First-principles data

δ′-Ti2N (space group I41/amd) / r²SCAN / volume per atom 12.6 A^3/atom; vs expt.: volume = 12.58 Å³/atom (diffraction)
RuAl (space group Cmme) / BEEF-vdW / volume per atom 14.1 A^3/atom; vs expt.: RuAl (Pm-3m): volume = 13.39 Å³/atom (diffraction)
ordered In2Se2.5S0.5 (space group Cm), +1.2% [010] uniaxial strain / rVV10 / volume per atom 26.7 A^3/atom
Hf2PtS5Se (space group P3m1) / r2SCAN+D3(BJ) / volume per atom 21.5 A^3/atom
CaZnOS (space group P63mc), -0.75% [11-20] uniaxial strain / r2SCAN+D3(BJ) / volume per atom 16.9 A^3/atom
Sr2CuPdAl6 (space group Amm2) / SCAN+rVV10 / volume per atom 20.2 A^3/atom
ordered CdS0.25Se0.5Te0.25 (space group I-42m) / r²SCAN / volume per atom 29.4 A^3/atom
ordered Sc0.25In0.25Al0.5N (space group C2/m) / optB88-vdW / volume per atom 10.3 A^3/atom
NiCuN (space group P4/nmm), under an applied pressure of 12 GPa / r²SCAN / volume per atom 9.0 A^3/atom
Mg2ZnSTe2 (space group Imm2) / r²SCAN / volume per atom 28.2 A^3/atom
Y2CF2 (space group P-3m1) / r2SCAN+D3(BJ)-ATM / volume per atom 14.6 A^3/atom
CsSrH2F (space group P4/mmm), +2% biaxial strain parallel to (001) / OFR2 / volume per atom 22.5 A^3/atom
LaAu2ZnGa (space group I-4m2) / optB86b-vdW / volume per atom 21.0 A^3/atom
BaRh2Sn (space group R-3m) / r2SCAN+D3(BJ)-ATM / volume per atom 25.0 A^3/atom
LiGaGe (space group F-43m) / LDA / volume per atom 17.1 A^3/atom; vs expt.: LiGaGe (P63mc): volume = 17.07 Å³/atom (diffraction)
NbGe (space group P213) / r2SCAN-L / volume per atom 17.1 A^3/atom
MgCdZn2S4 (space group R3m) / PET-MAD-S 1.6 (machine-learned potential) / volume per atom 21.7 A^3/atom
ScHfRhZn (space group P4mm) / r²SCAN / volume per atom 17.6 A^3/atom
AgAlS2 (space group R-3m) / MACE-MPA-0 (machine-learned potential) / volume per atom 20.1 A^3/atom; vs expt.: AgAlS2 (P3m1): volume = 18.14 Å³/atom (diffraction)
BaFeRhP2 (space group I-4m2), +0.5% [001] uniaxial strain / HSE06 / volume per atom 18.6 A^3/atom
Ru2Ga3 (space group I4/mmm), +1.5% [100] uniaxial strain / MACE-MPA-0 (machine-learned potential) / volume per atom 14.3 A^3/atom
PdAuAgIn (space group I-4m2), -3.6% biaxial strain in the (100) plane / SevenNet-0 (machine-learned potential) / volume per atom 17.7 A^3/atom
InGa4As4Sb (space group R3m) / LDA / volume per atom 24.4 A^3/atom
ScGaSe2Te (space group Imm2) / r²SCAN / volume per atom 26.3 A^3/atom